Calculated properties

Ru3NbSi2 [P4/mmm, no. 123] was studied in PET-OMat-S (machine-learned potential), where its elastic stiffness coefficient c44 equals 79.41 GPa, its Poisson's ratio νH in the Hill approximation equals 0.338, its longitudinal sound velocity vl (polycrystalline) equals 6.188 km/s, its vt (polycrystal) equals 3.065 km/s and its elastic Debye temperature θD equals 427.8 K.
GaZn2Ru [P63/mmc, no. 194] was studied in r²SCAN, where its near-Fermi-level density of states (DOS, window half-width ≈ 0.2 eV) equals 0.425 states/eV per atom.
Within HSE, ZrAu [Cmcm] is found to have a calculated VBM–CBM gap of 0.0 eV.
A-type lanthanum oxide (+3% uniaxial strain along [11-20]) was studied in HSE06+BSE (remark: doubtful), where its lowest direct exciton binding energy equals 0.502 eV, its lowest bright exciton energy equals 4.952 eV and its RI at 589 nm (incl. excitons) equals 2.201. Experimentally, unstrained La2O3 (P-3m1) has a refractive index of 2.
Ga2PbS2Se2 [Cccm, no. 66] was studied in HSE12, where its wavenumber of the lowest-lying optical phonon at the Brillouin zone centre (negative if imaginary) equals 13.01 1/cm.
VAgCuBaS4 [C2, no. 5] was studied in HSE (remark: doubtful), where its calculated VBM–CBM gap equals 0.8 eV.
IrTa7 [I4/mmm, no. 139] was studied in mBEEF, where its cell volume per atom equals 17 Å^3/atom.
Within BEEF-vdW, InRuLi2 [F-43m, no. 216] is found to have a calculated VBM–CBM gap of 0.0 eV.
PtCo2Ni [P4/mmm, no. 123] was studied in mBEEF, where its formation enthalpy equals -0.2 eV/atom.
Within r2SCAN+SOC, In3Al2N3P2 [R3m] is found to have a near-Fermi-level density of states (DOS, window half-width ≈ 0.2 eV) of 0.058 states/eV per atom.
Within r²SCAN, CaZnSn [P63/mmc] is found to have a calculated VBM–CBM gap of 0.0 eV.
Within rSCAN, CdZnSn2As4 [I-4] (at 4.5 GPa) is found to have a calculated min. direct gap of 0.386 eV.
AgPtMg2 [P4/mmm, no. 123] was studied in optB88-vdW, where its formation enthalpy equals -0.6 eV/atom.
Zn3InAlSeS5 [R3] was studied in optB88-vdW, where its mh* (harmonic average over directions) equals 0.757 mₑ and its energy relative to the composition-weighted average of Zn3InAlSe6 and Zn3InAlS6 in their R3 forms equals 4.826 meV/atom.
Rh2Re [Cmcm, no. 63] (-1% biaxial strain in the (010) plane) was studied in r2SCAN+SOC, where its near-Fermi-level density of states (DOS, window half-width ≈ 0.2 eV) equals 0.602 states/eV per atom, its strain energy per atom equals 5.869 meV/atom and its average in-plane stress (tensile positive) equals -6.973 GPa.
Within PET-MAD-S 1.6 (machine-learned potential), CsScTe2 [R-3m] is found to have a wavenumber of the lowest-lying optical phonon at the Brillouin zone centre (negative if imaginary) of 57.85 1/cm, an average lattice thermal conductivity at 300 K of 2.502 W/m-K, a lattice contribution to the thermal conductivity normal to the c axis at 300 K of 2.622 W/m-K, a c-axis lattice thermal conductivity at 300 K of 2.264 W/m-K and a Tr(κL)/3 at 300 K with zero isotopic mass variance of 2.524 W/m-K.
AgLiB2Se4 [I-4, no. 82] (on the lattice of LiAgB2S4) was studied in vdW-DF3-opt1, where its calculated VBM–CBM gap equals 1.6 eV.
ordered CoAsSe0.25S0.75 [R3, no. 146] was studied in HSE, where its D_calc equals 6.750 g/cm^3, its average distance from each atom to its closest neighbor equals 2.295 Å, its cell parameter a equals 7.922 Å, its cell parameter along the c axis equals 9.650 Å and its As–neighbour distance averaged over the 4 closest atoms equals 2.340 Å.
KCl2 [C2/m, no. 12] was studied in HSE, where its calculated VBM–CBM gap equals 3.8 eV.
Al3MgSr2 [Cm, no. 8] was studied in MACE-MPA-0 (machine-learned potential), where its cell volume per atom equals 27 Å^3/atom. In experiments on Al3MgSr2 (P63/mmc), the volume is 29.69 Å³/atom (293 K, diffraction).
Within HSEsol, zinc-blende Si0.5Ge0.5 [F-43m, no. 216] (+1.5% biaxial strain in the (111) plane) is found to have a calculated VBM–CBM gap of 1.0 eV. When Si0.5Ge0.5 (alloy, amorphous) is measured, the optical gap is 1.45 eV (film, hydrogenated a-Si,Ge:H, about 50 at.% Ge, glow discharge, Tauc plot).
ordered CuGaS0.5Te1.5 [C2, no. 5] was studied in N12, where its cell volume per atom equals 25 Å^3/atom.
Ba2CdO3 [P-3m1] was studied in GGA-PBEsol, where its static k value equals 36.
Within r²SCAN, VHf2C2 [R-3m, no. 166] is found to have a cell volume per atom of 13 Å^3/atom.